Simulation summary

At the HSE06 level, a neutral Cu vacancy (site 1 of 2) in Ti2RhPtCu2Al2 (P-4m2) (32-atom cell, from the pure elements) (remark: doubtful: it includes the strain energy of another functional's geometry) shows a ΔEf of 0.52 eV.
At the TM level, Cl at the B position (Cl(B)) in Sc2Rh4Pt2B (I4/mmm) (sublattice concentration 1/4) (remark: doubtful: it includes the strain energy of another functional's geometry) shows a ΔE_sub of 4.95 eV.
According to r²SCAN, MgLa3Al (001) (Cmcm) (thickness t = 8.2 Å) has an electronic density of states near the Fermi level (within about 0.2 eV) of 1.018 states/eV per atom.
According to r²SCAN, Nb2TiMoC4 (100) (I-4m2) (thickness t = 4.4 Å) has an average nearest-neighbor distance of 2.099 angstrom, a vertical distance between the film's topmost and bottommost nuclei of 2.345 angstrom and a shortest interatomic contact of 2.067 angstrom.
At the HSE06 level, SiO2 (Ama2) shows a cell length a of 8.356 angstrom, a b of 8.849 angstrom and a unit-cell parameter c of 5.040 angstrom.
According to HISS, In at the Nb position (In(Nb)) in NbAu2 (P6/mmm) (sublattice concentration 1/9) has an electronic density of states near the Fermi level (within about 0.4 eV) of 0.322 states/eV per atom.
According to PBEsol+DMFT, CoCu2Al4 (Cm) has a largest screened d-shell local moment in the paramagnetic phase of 0.120 μ_B, a largest instantaneous d-shell magnetic moment of 1.322 μ_B and a mass enhancement m*/m of 1.139.
At the HSE06 level, a neutral missing C atom (V(C)) in Ti3PtC2 (P6_3/mmc) (48 atoms per supercell, pure elements as reference) (remark: doubtful: it includes the strain energy of another functional's geometry) shows a ΔEf of 2.31 eV.
At the mBEEF level, CaPt2In (10-10) (P6_3/mmc) (thickness t = 11.8 Å) shows a work function φ of 3.90 eV.
According to PET-OMAD-S (machine-learned potential), a neutral Al-on-Ge antisite (site 1 of 2) in La2AuAl6Ge4 (R-3m) (52-atom cell, from the pure elements) has a ΔEf of 0.96 eV.
According to HSE06, SnGe2SeTe2 (010) (Cm) (thickness t = 6.3 Å) has a computed energy band gap of 0.60 eV.
According to r2SCAN+D3(BJ), an isolated sheet of ZrTaSn2Se8 (P2/m) (thickness 1 layer) has an energy of cleavage of 0.32 J/m².
At the PBEsol level, Ti at the In position (Ti(In)) (next to 3 As and 1 Sb) in In8As7Sb (P-4m2) (sublattice concentration 1/16) shows a ΔE_sub of 0.42 eV.
According to r2SCAN+D3(BJ), an isolated sheet of Hf2PtS3Se3 (Cm) (N = 2 layers) has an energy of cleavage of 0.40 J/m².
At the r²SCAN level, a neutral missing Ta atom (V(Ta)) in TaPt4 (C2/m) (calculated in a cell of 30 atoms) shows an average outward displacement of the defect's nearest neighbors of 0.003 angstrom and a greatest distance moved by any host atom of 0.078 angstrom.
At the SevenNet-l3i5 (machine-learned potential) level, Ta3NbN4O4 (C2) shows a B0 of 205 GPa.
According to revTPSS, Sn5Ge2Si5 (P1) has a computed gap between the highest occupied and lowest unoccupied levels of 0.000 eV.
At the PBEsol+D3(BJ) level, Cs2AsP2 (C2/m) shows a cell volume per atom of 33.6 Å^3/atom.
At the HSE06 level, IrNi3B2 (001) (C2/m) (thickness t = 12.0 Å) shows a work function φ of 4.58 eV.
At the r²SCAN level, BaSr3Zn2 (110) (C2/m) (thickness t = 4.3 Å) shows an average nearest-neighbor distance of 2.969 angstrom, a vertical distance between the film's topmost and bottommost nuclei of 3.317 angstrom and a shortest interatomic contact of 2.455 angstrom.
At the HSE06 level, Ba2AuSb (110) (Fm-3m) (thickness t = 8.6 Å) shows an average nearest-neighbor distance of 3.489 angstrom, a vertical distance between the film's topmost and bottommost nuclei of 5.840 angstrom and a shortest interatomic contact of 3.429 angstrom.
At the r2SCAN+SOC level, VTc (Pm-3m) shows an electronic density of states near the Fermi level (within about 0.2 eV) of 0.343 states/eV per atom and an average Fermi velocity of 6.200 10⁵ m/s.
As measured, undoped Sr3NBi (Pm-3m) has a band gap of 0.89 eV (powder, diffuse reflectance). According to r²SCAN, P at the N position (P(N)) in Sr3NBi (Pm-3m) (sublattice concentration 1/7) has a computed widest DOS gap near the Fermi level EF of 0.647 eV and a computed gap between the highest occupied and lowest unoccupied levels of 0.647 eV.
At the SevenNet-l3i5 (machine-learned potential) level, Ti substituting for Sc in Sc2In2GaN5 (Immm) (1 in 6) shows a ΔE_sub of 0.84 eV.
According to LAK, Y3RhAgPdGa3 (P-6) (remark: doubtful: it includes the strain energy of another functional's geometry) has a formation enthalpy of -0.68 eV per atom.
At the PBEsol0 level, Zn at the Hg position (Zn(Hg)) in CdHg3Se3Te (R3m) (sublattice concentration 1/12) shows a computed widest DOS gap near the Fermi level EF of 0.828 eV and a computed gap between the highest occupied and lowest unoccupied levels of 0.828 eV.
At the LDA level, Cu at the Zn position (Cu(Zn)) in CdZnTe2 (R3m) (sublattice concentration 1/7) (remark: doubtful: it includes the strain energy of another functional's geometry) shows a ΔE_sub of 1.10 eV.
At the SCAN level, NaMoCl6 (R-3) shows an electronic density of states near the Fermi level (within about 0.4 eV) of 0.398 states/eV per atom, a degree of spin polarisation around EF of 99.09 % and a largest atomic spin magnetic moment of 0.985 μ_B.
Experimentally, undoped Sr2SnO4 (Cmce) has an optical gap of 4.6 eV (roughly, at an unstated temperature, by optical absorption). According to DD-RSH-CAM, Bi at the Sn position (Bi(Sn)) in Sr2SnO4 (P4_2/ncm) (sublattice concentration 1/4) has a computed widest DOS gap near the Fermi level EF of 1.861 eV and a computed gap between the highest occupied and lowest unoccupied levels of 0.000 eV.
At the HSE06 level, Sn at the In position (Sn(In)) in InGa3P2Sb2 (C2) (sublattice concentration 1/4) shows a computed widest DOS gap near the Fermi level EF of 0.950 eV and a computed gap between the highest occupied and lowest unoccupied levels of 0.000 eV.
At the HSE06 level, Cu at the Rh position (Cu(Rh)) in Sr2Rh2Ga3 (C2/m) (sublattice concentration 1/8) (remark: doubtful: the cells may differ in a second way, such as a distortion that only some of them made, so their differences needn't come from the stated change) shows an electronic density of states near the Fermi level (within about 0.4 eV) of 0.332 states/eV per atom.
According to MEAM (force field), FePt (100) (C2/m) (thickness t = 13.0 Å) has a surface energy per unit area of 2.34 J/m².